Calculated properties

Ba3Fe2O5Br2 (I213), F substituting for O (4-fold site), 1 in 10 by mBEEF (remark: not the ground state) => calculated widest band gap in the vicinity of the Fermi level 1.161 eV, calculated energy gap between occupied and unoccupied states 0.000 eV
YPtSn (No. 189), (10-10) surface, 6.4 Å film by HSE06 hybrid DFT => WF 3.31 eV
Co2NiCu3 (No. 156), (11-20) surface, 3.7 Å film by DFT (PBEsol) => mean nearest-neighbour (NN) spacing 2.338 Å, vertical distance between the film's topmost and bottommost nuclei 2.428 Å, minimum atomic pair distance r_min 2.126 Å
Ta4Mo3 (No. 191) by HSE12s+SOC => volume per atom 17.3 Å^3/atom
Cs2MnBr6 (No. 225) by r2SCAN meta-GGA => volume per atom 34.5 Å^3/atom
Ni3InSnSe2 (No. 166), neutral Se interstitial (Se_i), 28-atom cell, from the pure elements by r2SCAN-L (remark: doubtful: it includes the strain energy of another functional's geometry) => energy of formation 2.94 eV
MgTi2Ga2 (No. 127) by r2SCAN meta-GGA => lattice parameter a 6.952 Å, unit-cell edge length c 3.483 Å, calculated density 5.120 g/cm^3, mean nearest-neighbour (NN) spacing 2.578 Å, minimum atomic pair distance r_min 2.445 Å
CsLi2BiBr6 (No. 148) by DFT (PBEsol) => lowest Γ-point phonon frequency excluding acoustic modes (imaginary reported as negative) 31.23 1/cm
Ta3TiC2Sn2 (P3m1), (11-20) surface, 6.4 Å film by r2SCAN meta-GGA => WF 4.12 eV
Ca2LaAg2Ge2 (R-3m), (11-20) surface, 4.6 Å film by PET-OMat-S (machine-learned potential) => E_surf 0.59 J/m^2
ZrTa2 (No. 227), neutral Ta-on-Zr antisite defect (Ta_Zr), 24-atom cell, Zr-rich by DFT-LDA (remark: doubtful: it includes the strain energy of another functional's geometry) => energy of formation 0.36 eV
Sc8SiAs3Te4 (No. 166), neutral As-on-Sc antisite defect (As_Sc) (next to 3 As and 3 Te), 32-atom cell, from the pure elements by r2SCAN+SOC (remark: doubtful: it includes the strain energy of another functional's geometry) => energy of formation 3.74 eV
InGa2P3 (No. 5), (100) surface, 17.7 Å film by DFT (PBEsol) => E_surf 0.79 J/m^2
KHgC2N2I (No. 63), neutral I monovacancy (V_I), 28-atom cell, from the pure elements by DFT (PBEsol) => energy of formation 2.67 eV
LaCoN3 (No. 12) by r2SCAN meta-GGA => lattice parameter a 10.71 Å, b-axis lattice constant 4.046 Å, unit-cell edge length c 7.446 Å, calculated density 5.071 g/cm^3, mean nearest-neighbour (NN) spacing 1.654 Å, lattice angle β of the conventional cell 103.1 deg
Mg3Y2Lu2Co2 (No. 10) by r2SCAN meta-GGA => calculated density 5.727 g/cm^3, mean nearest-neighbour (NN) spacing 2.712 Å, lattice parameter a 7.453 Å, b-axis lattice constant 3.619 Å, unit-cell edge length c 8.204 Å, lattice angle β of the conventional cell 109.7 deg
Co2AgCu3 (No. 156), Ni atom occupying a Cu lattice site (Ni_Cu) (next to 3 Ag and 9 Cu), 8.33% Ni by r2SCAN meta-GGA => DOS near E_F (about ±0.4 eV) 0.504 states/eV per atom, spin polarisation near the Fermi level -35.25 %, net spin magnetization integrated over the cell 14.7 μB, highest spin moment of any atom 1.952 μB
SrPdSb (No. 187) by optB86b-vdW => DOS near E_F (about ±0.2 eV) 0.536 states/eV per atom, Fermi velocity averaged over the Fermi surface 5.696 10⁵ m/s
CeCuOTe (No. 129), (100) surface, 12.1 Å film by DFT (PBEsol) => DOS near E_F (about ±0.2 eV) 1.689 states/eV per atom, spin polarisation near the Fermi level 96.13 %, highest spin moment of any atom 0.811 μB
LaPd8Cu4 (No. 12), neutral Pd interstitial (Pd_i), 26-atom cell, from the pure elements by HSE06 hybrid DFT (remark: doubtful: it includes the strain energy of another functional's geometry) => energy of formation 2.18 eV
LiMgPtSb (F-43m) by rVV10 => DOS near E_F (about ±0.4 eV) 0.169 states/eV per atom
Ir14PtAl3 (No. 6), close pair by HSE06 hybrid DFT => DOS near E_F (about ±0.4 eV) 0.633 states/eV per atom
LaIrAl3, (100) film, about 9 Å thick, with Ga for the outermost Al by rev-vdW-DF2 => WF 3.98 eV
ordered TiTa0.5Nb1.5 (No. 2), (100) surface, 10.4 Å film by HSE06 hybrid DFT (remark: doubtful: it includes the strain energy of another functional's geometry) => E_surf 2.46 J/m^2
CuH6N2Br (No. 15), As atom occupying a N lattice site (As_N), 1 in 12 by r2SCAN0 => calculated widest band gap in the vicinity of the Fermi level 4.437 eV, calculated energy gap between occupied and unoccupied states 4.437 eV
Y8C3Se4O (R-3m), neutral Se vacancy (site 2 of 2), 32-atom cell by r2SCAN meta-GGA => average outward breathing displacement of the defect's nearest neighbours -0.022 Å, maximum host-atom displacement 0.044 Å
AgCuS (Pnma), (100) surface, 4.0 Å film by HSE06 hybrid DFT => calculated minimum direct band gap 0.393 eV [expt.: bulk AgCuS (room-temperature orthorhombic (beta), Cmc21): band gap = 0.9 eV (optical diffuse reflectance)]
Zr2PtNiGe4 (Pm) by HSEsol => DOS near E_F (about ±0.4 eV) 0.333 states/eV per atom
Cu2AgInP2O8 (No. 12) by r2SCAN meta-GGA => volume per atom 12.2 Å^3/atom
CsSnF2Br (No. 8), (010) surface, 10.7 Å film by HSE06 hybrid DFT => conduction band minimum below the vacuum level 2.05 eV
In5N2P3 (No. 8), (010) surface, 3.9 Å film by HSE06 hybrid DFT => conduction band minimum below the vacuum level 3.51 eV
ordered LiBr0.5I0.5 (No. 122) by SevenNet-l3i5 (machine-learned potential) => E_form -1.47 eV per atom